Compound	Space group	System	Functional	Atomic volume [Å³ per atom]	experimental value
RbAuTe	P63/mmc	-	hybrid DFT (HSE06)	34.0	volume = 32.81 Å³/atom (diffraction)
SnHf2SiO8	Cmmm	-	DFT (r2SCAN)	11.1	-
Pd₃Zn	I4/mmm	-	optB88-vdW	15.0	-
cesium hexafluorobromate (CsBrF₆)	R-3m	+2.25% biaxial strain in the (11-20) plane	DFT (LDA)	16.5	unstrained CsBrF6 (R-3): volume = 17.48 Å³/atom (diffraction)
ordered Hg₀.₇₅Zn₀.₂₅Te	Pm	-1.2% uniaxial strain along [100]	PET-MAD-S 1.6+D3(BJ) (machine-learned potential)	32.8	-
Y₂SSe₂	Immm	-	DFT (LDA)	25.9	-
CsK2RbAu2P2	Pm	+2% biaxial strain in the (001) plane	DFT (r2SCAN)	31.5	-
NaLuTe₂	R-3m	-	DFT (r2SCAN)	30.7	-
BaPtS6	P-1	-	DFT-PBEsol	28.4	-
K₂CsOI	P4/mmm	-	DFT (r2SCAN)	34.0	-
SrCa₂NP	P4/mmm	-	DFT-PBEsol	21.9	-
HfFeIrGa	F-43m	-	hybrid DFT (HSE06)	14.6	-
VMo₇	P4/mmm	-	HISS+SOC	15.0	-
NaAgPtF₆	P312	-	M06-SX	14.9	-
Al₂SeSBr₂	P-1	-	rVV10	27.3	-
CsTl2I3	P-3m1	-	PET-OMAD-S (machine-learned potential)	44.9	-
Ti3Mg2	R-3m	-0.8% biaxial strain in the (0001) plane	r2SCAN+D3(BJ)	18.2	-
ordered Si₀.₁₂₅Ge₀.₈₇₅	P-4m2	-	Tersoff (force field)	22.3	-
InGa₂As₃	I-4m2	-	DFT-PBEsol	24.4	-
ordered Hf₀.₅Ti₀.₅B₂	P6/mmm	2 + 2 superlattice	DFT (r2SCAN)	9.2	-
SnGe₂Sb₂Te₆	R3m	-	r2SCAN+rVV10	30.6	-
NiIn₂	Fm-3m	-	DFT-PBEsol	19.2	-
Ca₂Pd₃Si	R-3m	-	SevenNet-0 (machine-learned potential)	18.6	-
LaHf2Cu3In6	C2/m	-	SOGGA	19.9	-